{"compound": "Rh₃PtAl₄", "space_group": "Pmmm", "system": "under 1.5 GPa", "method": "GGA-PBEsol", "density of states within about 0.2 eV of the Fermi level [states/eV per atom]": 0.268}
{"compound": "LaPdGeC", "space_group": "P4/nmm", "method": "HSE", "density of states within about 0.2 eV of the Fermi level [states/eV per atom]": 0.300}
{"compound": "InAu₂Sb", "space_group": "R-3m", "method": "GGA-PBEsol", "density of states within about 0.2 eV of the Fermi level [states/eV per atom]": 0.435, "mean Fermi velocity [10⁵ m/s]": 11.08}
{"compound": "D03 Fe₃Ga", "method": "r2SCAN-L", "density of states within about 0.2 eV of the Fermi level [states/eV per atom]": 1.034, "mean Fermi velocity [10⁵ m/s]": 2.600, "spin polarisation near the Fermi level [%]": -56.87, "largest spin moment on one atom [μB]": 2.436, "measured": "ordered moment 1.7 μB (for Fe)"}
{"compound": "Zr2WN3", "space_group": "P-3m1", "method": "WC", "density of states within about 0.2 eV of the Fermi level [states/eV per atom]": 0.455}
{"compound": "Y₂GaSi₂", "space_group": "Immm", "method": "GGA-PBEsol", "density of states within about 0.2 eV of the Fermi level [states/eV per atom]": 0.495, "shear modulus (Hill average) [GPa]": 54.61, "Young's modulus (Hill average) [GPa]": 136.1, "Drude plasma energy (mean over directions) [eV]": 4.359, "resistivity times mean free path, ρλ (mean over directions) [10⁻¹⁶ Ω m²]": 15.36, "Poisson's ratio (Hill average)": 0.246}
{"compound": "SnGe₂C", "space_group": "R3m", "method": "GGA-PBEsol", "density of states within about 0.2 eV of the Fermi level [states/eV per atom]": 0.077, "shear modulus (Hill average) [GPa]": 56.29, "Young's modulus (Hill average) [GPa]": 139.4, "elastic constant C11 [GPa]": 172.5, "elastic constant C12 [GPa]": 51.52, "elastic constant C13 [GPa]": 36.95}
{"compound": "Ag₂HgSiSe₃Te", "space_group": "Cm", "method": "vdW-DF3-opt2", "density of states within about 0.2 eV of the Fermi level [states/eV per atom]": 0.069}
{"compound": "NbZr₃C₂N₂", "space_group": "Cmmm", "system": "using the HfZr₃C₂N₂ cell parameters", "method": "r²SCAN", "density of states within about 0.2 eV of the Fermi level [states/eV per atom]": 0.321}
{"compound": "Hf₂Cu₂Si₂AsP", "space_group": "P4mm", "method": "r²SCAN", "density of states within about 0.2 eV of the Fermi level [states/eV per atom]": 0.156}
{"compound": "Ir3InAl2", "space_group": "P4/mmm", "system": "on the lattice of Ni3InAl2", "method": "LDA (VWN)", "density of states within about 0.2 eV of the Fermi level [states/eV per atom]": 0.240}
{"compound": "La₂Pd₂PBiO₂", "space_group": "P4mm", "system": "under 2.5 GPa", "method": "GGA-PBEsol", "density of states within about 0.2 eV of the Fermi level [states/eV per atom]": 0.462}
{"compound": "InAl₂NAs₂", "space_group": "Cm", "method": "MN15-L", "density of states within about 0.2 eV of the Fermi level [states/eV per atom]": 0.038}
{"compound": "PtAu₅", "space_group": "Cmmm", "method": "BLYP", "density of states within about 0.2 eV of the Fermi level [states/eV per atom]": 0.307}
{"compound": "FeCu4S4", "space_group": "I-42m", "system": "at 4.5 GPa", "method": "r²SCAN", "density of states within about 0.2 eV of the Fermi level [states/eV per atom]": 0.296, "spin polarisation near the Fermi level [%]": 95.52, "largest spin moment on one atom [μB]": 3.210}
{"compound": "AgNbSe₃", "space_group": "Cmcm", "method": "WC", "density of states within about 0.2 eV of the Fermi level [states/eV per atom]": 0.117}